DFT results

Formula  Symmetry  System  observed  Functional  Remark  Result
Sn2Hg2ZnSe5  I-4m2, no. 119  -  -  PET-MAD-S 1.6 (machine-learned potential)  -  lowest optical phonon at the zone centre (negative if imaginary) -45.46 cm⁻¹
CdZn5S5Se  P3m1  -  -  HSE06  -  electron effective mass 0.20 electron masses
PtS  P42/mmc, no. 131  -0.75% (001) biaxial strain  unstrained PtS (P42/mmc): volume = 18.36 Å³/atom (diffraction)  LDA  -  volume 17.8 Å³ per atom
RuBi2O6  C2/m, no. 12  +1.6% (100) biaxial strain  -  r2SCAN  -  volume 13.4 Å³ per atom
MgAu2F12  P-4m2, no. 115  -  -  r2SCAN+D3(BJ)  -  volume 15.0 Å³ per atom
Rh4NiCu  P3m1, no. 156  -  -  SCAN  doubtful: the cell isn't fully relaxed  formation energy 0.07 eV per atom
NbMnSb  P4/nmm, no. 129  -  -  N12  -  density of states within about 0.2 eV of the Fermi level 0.915 states/eV per atom
CoCu3Al6  P3m1, no. 156  -  -  r2SCAN  -  calculated band gap 0.00 eV
Pt5CoCu4Bi2  Cm  -  -  PBEsol  -  density 15.46 g/cm³; mean distance to the nearest neighbour 2.645 Å; lattice constant a 14.21 Å; lattice constant b 3.839 Å; lattice constant c 7.926 Å; β of the conventional cell 122.0 °
MoZr2N  Immm, no. 71  -  -  PBEsol  -  calculated band gap 0.00 eV
VW3Se5Te3  P3m1  -  -  r2SCAN+rVV10  -  volume 22.6 Å³ per atom
MgHgZn2Se2S2  Cm, no. 8  -  -  PBEsol  -  bulk modulus 60 GPa
SrCaTeO5  P1  -  -  LMBJ  doubtful  hole mass (harmonic mean over directions) 4.610 m_e
In3S4  Cmmm, no. 65  -  -  PET-MAD-S 1.6 (machine-learned potential)  -  shear modulus (Hill average) 33.71 GPa; Young's modulus (Hill average) 84.69 GPa; Poisson's ratio (Hill average) 0.256; longitudinal speed of sound in a polycrystal 4.561 km/s; transverse speed of sound in a polycrystal 2.611 km/s; elastic Debye temperature 305.1 K
SrPbHf2O6  Pmma, no. 51  Pmma ordered phase, 67% dissimilar pairs  -  HSE06  -  median energy of the optical transitions 8.389 eV
BiSeCl  P21/m, no. 11  -  -  rev-vdW-DF2  -  median energy of the optical transitions 3.871 eV